Simulation summary

[r²SCAN] Ca₂Ga₇Ge in No. 115: volume = 20 Å^3/atom
[r²SCAN+rVV10] (1 0 1) In₂SbP surface in No. 122: surface energy = 0.8 J/m^2
[the RPA on formation and cohesion (on r²SCAN's orbitals)] HfNb₅C₆ in No. 12: atomisation energy per atom within the random phase approximation (RPA) = 7.72 eV per atom, RPA energy of formation ΔE_f = -0.74 eV per atom
[HSE06] InAl2Sb3 in Cc: computed band gap = 1.6 eV
[r²SCAN] Co2FeO4 in Imma: density = 5.70 g/cm^3, signed distance to the hull of all other phases (positive above) = 38 meV atom⁻¹, E_coh = 5.06 eV per atom
[r²SCAN+DMFT on the frontier bands at 600 K] orthorhombic chromium molybdate: instantaneous on-site magnetic moment along a single axis from dynamical mean-field theory applied to the frontier bands = 2.99 Bohr magnetons
[r²SCAN] Mg₂ZnAs₂ in No. 156: net spin moment = 0.0 μ_B/atom
[r²SCAN] cubic SrVO₃: G = 114 GPa, Young's modulus = 287 GPa [lab value: shear modulus = 90 GPa, Young's modulus = 224 GPa]
[r²SCAN] (0001) Ca₂PH surface in No. 166: IP = 3.3 eV
[PBEsol] Gd₆NiTe₂ in No. 189: net spin moment = 5.0 μ_B/atom
[r²SCAN] VSn₂ in No. 70: volume = 21 Å^3/atom [lab value: volume = 20.24 Å³/atom (diffraction)]
[derived from r²SCAN and from the RPA on formation and cohesion (on r²SCAN's orbitals)] ullmannite-type PdSbS: RPA–DFT formation energy discrepancy = 0.017 eV per atom